Experimentally, TiN (Fm-3m) has a volume of 9.51 Å³/atom (diffraction). According to PBE, osbornite (titanium nitride) has a mean atomic volume of 9.6 Å³/atom.
At the HSE06@PBE level, CaPdF6 (space group R-3) (-2% biaxial strain in the (0001) plane) shows a calculated minimum direct band gap of 4.512 eV.
At the HSEsol level, ordered MgGe$_{0.5}$Si$_{0.5}$N$_{2}$ (space group Pc) (+3% shear deformation between [100] and [010]) shows a calculated energy gap of 4.85 eV.
As measured, unstrained CdGeP2 (chalcopyrite, I-42d) has a band gap of 1.8 eV (298 K). At the HSE06@PBE level, cadmium germanium phosphide chalcopyrite (-1.5% uniaxial strain parallel to [100]) shows a calculated energy gap of 1.60 eV.